{"formula": "tetragonal VPO₅", "sg": "P4₂/mbc", "xc": "vdW-DF3-opt1", "calculated band gap Eg [eV]": 1.9}
{"formula": "rhombohedral Bi₂SSe₂", "sg": "R3m", "xc": "vdW-DF2", "cell volume per atom [Å³/atom]": 32}
{"formula": "tetragonal Fe₂ZnAl", "sg": "I4/mmm", "case": "no spin", "xc": "hybrid DFT (HSE06)", "remark": "doubtful: it includes the strain energy of another functional's geometry", "energy relative to the ferromagnetically initialized state [meV per Fe atom]": 1762}
{"formula": "hexagonal Nb₂MoCrN₄", "sg": "P6̄m2", "xc": "DFT (r2SCAN)", "crystal density [g cm⁻³]": 8.179, "nearest-neighbor distance averaged over all atoms [Å]": 2.124, "unit-cell parameter a [Å]": 2.842, "unit cell dimension c [Å]": 11.31, "mean distance between the niobium site and the 6 closest atoms [Å]": 2.246}
{"formula": "tetragonal BaAgSbO₄", "sg": "P4̄2c", "xc": "PBEsol+D3", "remark": "doubtful: it includes the strain energy of another functional's geometry", "enthalpy of formation [eV per atom]": -1.4}
{"formula": "orthorhombic LaSO", "sg": "Cmce", "case": "-3.6% biaxial strain in the (010) plane", "xc": "DFT (r2SCAN)", "unit-cell parameter a [Å]": 12.78, "b-axis length [Å]": 6.110, "unit cell dimension c [Å]": 5.725, "crystal density [g cm⁻³]": 5.557, "nearest-neighbor distance averaged over all atoms [Å]": 2.265, "shortest bond length from S to its first coordination sphere [Å]": 2.078, "lab value": "LaSO (Cmce): a = 13.215, b = 5.943, c = 5.938 Å (diffraction, on the paper's own axes)"}
{"formula": "Si3C2Ge", "sg": "C222", "xc": "PET-OMAD-S (machine-learned potential)", "G_Hill [GPa]": 98.76, "E_Hill [GPa]": 241.8, "Poisson's ratio νH in the Hill approximation": 0.224, "empirically estimated Vickers hardness [GPa]": 14.91, "vL (polycrystal) [km/s]": 8.588, "S-wave velocity of the polycrystalline material [km/s]": 5.122}
{"formula": "orthorhombic Gd₃Pb₇", "sg": "Cmmm", "xc": "MACE-MPA-0 (machine-learned potential)", "remark": "without LO-TO splitting", "maximum zone-center phonon frequency (no LO-TO splitting) [cm^-1]": 106}
{"formula": "trigonal Ti₉Mn₃CN₂", "sg": "P3̄m1", "xc": "MACE-MPA-0 (machine-learned potential)", "lowest zone-center optical phonon frequency (negative if imaginary) [cm^-1]": 54.85}
{"formula": "MoSi2", "sg": "Pnma", "xc": "hybrid DFT (HSE06)", "mean density of states in a window of roughly ±0.4 eV centred on EF [states/eV per atom]": 0.065}
{"formula": "orthorhombic BaVS₃", "sg": "Cmc2₁", "xc": "OFR2", "mean density of states in a window of roughly ±0.2 eV centred on EF [states/eV per atom]": 0.448, "spin polarisation of the electronic states near the Fermi level [%]": 74.68, "largest atomic spin magnetic moment [μB]": 0.749}
{"formula": "BaMg2Si2O7", "sg": "C2/c", "xc": "DFT (PBEsol)", "εs": 10}
{"formula": "CoPt4", "sg": "I4/mmm", "xc": "DFT (PBEsol)", "M_orb for the most magnetic atomic species [μB]": 0.063, "Poisson's ratio νH in the Hill approximation": 0.349, "vL (polycrystal) [km/s]": 4.485, "S-wave velocity of the polycrystalline material [km/s]": 2.160, "ΘD (elastic) [K]": 298.6}
{"formula": "orthorhombic TiMoAs₂", "sg": "Pmc2₁", "case": "+2% uniaxial strain along [001]", "xc": "SOGGA", "mean density of states in a window of roughly ±0.2 eV centred on EF [states/eV per atom]": 0.445, "E_strain [meV atom⁻¹]": 3.503, "uniaxial tensile stress (negative in compression) [GPa]": 3.462}
{"formula": "orthorhombic ScAgZn₆", "sg": "Amm2", "xc": "PET-OMat-S (machine-learned potential)", "compression modulus [GPa]": 74}
{"formula": "cubic UTi₂", "sg": "Fd3̄m", "xc": "DFT (PBEsol)", "enthalpy of formation [eV per atom]": 0.3}
{"formula": "monoclinic ordered Sn₀.₄Ge₀.₆S₀.₂Te₀.₈", "sg": "C2/m", "xc": "DFT (PBEsol)", "calculated band gap Eg [eV]": 0.0}
{"formula": "hexagonal La₂Se₂HF", "sg": "P6̄m2", "xc": "rSCAN", "cell volume per atom [Å³/atom]": 20}
{"formula": "tetragonal Fe₃Zn", "sg": "I4/mmm", "xc": "PBEsol+DMFT", "calculated band gap Eg [eV]": 0.0}
{"formula": "monoclinic Cu₃Al₅", "sg": "C2/m", "case": "at 4 GPa", "xc": "EAM (force field)", "cell volume per atom [Å³/atom]": 13}
{"formula": "monoclinic Al₂B₄As₃PSb₂", "sg": "Cm", "case": "+3% uniaxial strain along [010], other dimensions held", "xc": "hybrid DFT (HSE06)", "calculated Eg^dir [eV]": 0.994, "hole effective mass (harmonic mean over directions) [mₑ]": 0.260, "E_strain [meV atom⁻¹]": 9.844, "uniaxial tensile stress (negative in compression) [GPa]": 5.742}
{"formula": "orthorhombic CrIn₂Se₂S₂", "sg": "Imma", "case": "spins alternating (110) planes", "xc": "vdW-DF2", "mean density of states in a window of roughly ±0.4 eV centred on EF [states/eV per atom]": 0.378, "largest atomic spin magnetic moment [μB]": 3.116}
{"formula": "Mg2Cu", "sg": "P-3m1", "xc": "DFT (PBEsol)", "enthalpy of formation [eV per atom]": 0.1, "lab value": "Mg2Cu (Fddd): formation enthalpy = -0.1 eV/atom (298 K)"}
{"formula": "rhombohedral TiNb₅B₃", "sg": "R3", "xc": "PET-OMat-S (machine-learned potential)", "enthalpy of formation [eV per atom]": -0.3}
{"formula": "VSn2TaO8", "sg": "Immm", "xc": "DFT (PBEsol)", "cell volume per atom [Å³/atom]": 12}
{"formula": "hexagonal TiAu₂", "sg": "P6/mmm", "xc": "DFT (PBEsol)", "lowest zone-center optical phonon frequency (negative if imaginary) [cm^-1]": 29.34}
{"formula": "BaSrScRuO6", "sg": "F-43m", "xc": "BLYP", "remark": "not the ground state", "net magnetic moment μ [Bohr magnetons per atom]": 0.3}
{"formula": "triclinic SrMg₂Ti₂O₇", "sg": "P1", "case": "Cm order with 67% unlike pairs", "xc": "AM05", "remark": "doubtful: it includes the strain energy of another functional's geometry", "E − E(Imm2 ordering) [meV atom⁻¹]": 116.1}
{"formula": "monoclinic Ni₂Cu₄SnSb₇", "sg": "Pm", "xc": "AM05", "mean density of states in a window of roughly ±0.4 eV centred on EF [states/eV per atom]": 0.427}
{"formula": "tetragonal VW₇", "sg": "P4/mmm", "xc": "RPA@r2SCAN", "enthalpy of formation [eV per atom]": 0.0}
{"formula": "monoclinic ordered Hf₀.₅Zr₀.₅WC₂", "sg": "P2/m", "xc": "DFT (r2SCAN)", "compression modulus [GPa]": 310}
{"formula": "rhombohedral MgY₂HfO₆", "sg": "R3", "xc": "SevenNet-l3i5 (machine-learned potential)", "lowest zone-center optical phonon frequency (negative if imaginary) [cm^-1]": 139.3}